1. famatinite-type In0.25Ga0.75N: hybrid DFT (HSE06) V/N 12.3 Å³/atom
2. tetragonal Re1 Si4 Ta1 (#123): DFT (r2SCAN) V/N 13.6 Å³/atom
3. bornhardtite (tricobalt tetraselenide): DFT (r2SCAN) V/N 17.8 Å³/atom; vs expt.: Co3Se4 (C2/m): volume = 16.29 Å³/atom (diffraction)
4. orthorhombic C3 Mo2 N3 Ta2 W2 (#44), spin-orbit: if heavy: the Boltzmann equation for a metal (on r2SCAN's electron-phonon coupling, with PBEsol's spin-orbit correction) phonon-limited electrical resistivity at 300 K (r2SCAN, including any spin-orbit correction) 12.35 uOhm cm, electrical resistivity due to phonon scattering at 300 K in the direction of highest conductivity (r²SCAN plus any spin-orbit coupling correction) 8.81 uOhm cm, ratio of worst-direction to best-direction resistivity in r2SCAN, after any SOC correction 3.41, r2SCAN electron mean free path at 300 K, including any spin-orbit correction 28.4 nm, electron Drude lifetime τD at T = 300 K from r2SCAN, with spin–orbit correction if any 49.3 fs, ρ(300 K) for 8 nm × 8 nm wire (r2SCAN, SOC-corrected where applicable) 22.0 uOhm cm
5. trigonal Al1 B3 Ca1 O7 (#156): r2SCAN, of the electrons alone, at long wavelengths birefringence 0.004, index of refraction (n) 1.754; vs expt.: Al1 B3 Ca1 O7 (johachidolite, Cmme): refractive index = 1.717 (at 589 nm, single value)
6. Cs2Ge4O9 (P63/m): r2SCANh (remark: without LO-TO splitting) highest-frequency Γ mode without LO–TO splitting 972 cm^-1
7. Ca3InO (Pm-3m): DFT (r2SCAN) shear modulus G 30 GPa, elastic modulus (E) 76 GPa
8. orthorhombic In4 S1 Se2 (#58): hybrid DFT (HSE06) theoretical bandgap 0.63 eV
9. CsCuZrSe3 (Cmcm): r2SCAN+rVV10 maximum phonon frequency ω_max at the Gamma point (no NAC) 232 cm^-1, frequency of the most intense IR-active mode 98 cm^-1, fraction of the total IR intensity in the strongest line 41 %, integrated molar absorption coefficient of the strongest IR line 1022 km/mol per formula unit, volume-normalised total infrared band strength 15.90 km/mol per Å³
10. orthorhombic Al1 O5 Sc1 Ti1 (#62): DFT (r2SCAN) ε∞ 4.12, min. optical phonon freq. (Γ point) 96 cm^-1, frequency of the highest optical mode at the Γ point (LO–TO splitting included) 949 cm^-1
11. HfTa9Nb2C6 (Cm): DFT (r2SCAN) theoretical bandgap 0.00 eV
12. orthorhombic Ta9 W1 (#65): DFT (r2SCAN) lowest principal value of ρe-ph at 300 K from the r2SCAN functional 14.53 uOhm cm, resistivity ratio of the least conductive to the most conductive direction at the r2SCAN level 1.65, phonon contribution to the resistivity at 77 K (Ziman formula, r2SCAN meta-GGA) 3.34 uOhm cm, phonon-limited (1/ρ)(dρ/dT) at T = 300 K from r2SCAN 0.350 % per K, r2SCAN Drude scattering time τ at 300 K 4.8 fs, ħω_p (r²SCAN) 7.53 eV
13. rhombohedral Al6 Br1 F1 Na4 O24 Si6 Tl4 (#146): hybrid DFT (HSE06) theoretical direct band gap 4.83 eV
14. monoclinic C40 Si39 Ti1 (#6): hybrid DFT (HSE06) theoretical bandgap 2.35 eV
15. rhombohedral Cu8 Mg3 Sn1 (#160): r2SCAN, for the best-conducting or the mean polarisation lowest plasmon energy (best-conducting or mean polarization) 12.91 eV
16. orthorhombic F5 Fe3 O1 (#65): r2SCAN+U maximum local moment m_max 3.92 Bohr magnetons, magnetization 0.11 T, energy gain of the FM state over the most stable alternative spin configuration -80 meV per magnetic atom
17. triclinic F5 N1 O1 Si1 (#1): r2SCAN+rVV10 shear modulus G 9 GPa, elastic modulus (E) 23 GPa
18. (110)-oriented cubic O8 Ra6 Th1 surface (#225): DFT (r2SCAN) surface energy per unit area 0.59 J/m2
19. cubic B4 Se3 Zn1 (#215): DFT (r2SCAN) V/N 14.3 Å³/atom
20. (100)-oriented cubic In3 O4 surface (#227): r2SCAN+rVV10 surface energy per unit area 0.71 J/m2
21. orthorhombic silicon carbide (SiC) (#61): G0W0 from r2SCAN G0W0 Fermi surface complexity factor for holes 1.2, mh* (G0W0, lightest direction) 0.46 m_e, maximum directional hole effective mass (G₀W₀) 1.43 m_e, assured Fermi surface complexity factor for holes from G0W0 1.2, assured m*_DOS,h (G₀W₀) 0.89 m_e
22. rhombohedral Au3 S3 Sb1 (#161), temperature: 300: Boltzmann equation in the hybrid HSE06 HSE06-BTE ⟨κl⟩ at 300 K 1.27 W m⁻¹ K⁻¹, HSE06-BTE phonon thermal conductivity at 300 K, minimised over all directions 1.14 W m⁻¹ K⁻¹, lattice thermal conductivity anisotropy ratio κ_max/κ_min at 300 K (BTE, HSE06) 1.36, mean relative phonon linewidth at 300 K (HSE06) 1.0 %
23. HgSbP (P3m1): r2SCAN+rVV10 shear modulus G 16 GPa, elastic modulus (E) 43 GPa
24. orthorhombic B1 Y1 (#63): r2SCAN+rVV10 mass per unit volume 4.53 g cm⁻³, E_compound − E_competing phases 28 meV atom⁻¹, cohesive energy 5.78 eV per atom, D(EF) 0.61 per eV per atom